Computed values

AuInGeSe2S2 (C2) (-1.6% uniaxial strain along [100]) was studied in LDA, where its theoretical smallest direct gap equals 0.720 eV.

Within HSE06+D3, skippenite (Bi2Se2Te) (+4.5% biaxial strain in the (11-20) plane) is found to have a theoretical smallest direct gap of 1.426 eV, a hole mass (harmonic mean over directions) of 0.549 m_e, an energy relative to the unstrained cell of 18.37 meV/atom and a mean in-plane stress, positive in tension of 1.846 GPa. Experiment gives unstrained Bi2Se2Te (alloy, R-3m) a band gap of 0.25 eV (ARPES at 10-80 K).

Within LDA, tetragonal TlInTe2 (-3% biaxial strain in the (100) plane) is found to have a theoretical smallest direct gap of 0.493 eV.

antiperovskite Sr3GeO (Pnma) was studied in r2SCAN-L, where its theoretical smallest direct gap equals 0.599 eV.

NaLiHfF6 (P312) was studied in DD-PBE0, where its theoretical smallest direct gap equals 13.45 eV.

Within PBE0, ordered In0.6Al0.4Sb0.6As0.4 (Cm) (at 1.5 GPa) is found to have a theoretical smallest direct gap of 1.546 eV.

Within HSE06, Fr3YLu2S6 (C2/m) (at 1 GPa) is found to have a theoretical smallest direct gap of 3.352 eV and a hole mass (harmonic mean over directions) of 0.545 m_e.

Within HSE06+D3, C8H8Br4 (P2_1/c) is found to have a theoretical smallest direct gap of 4.604 eV and a hole mass (harmonic mean over directions) of 1.627 m_e.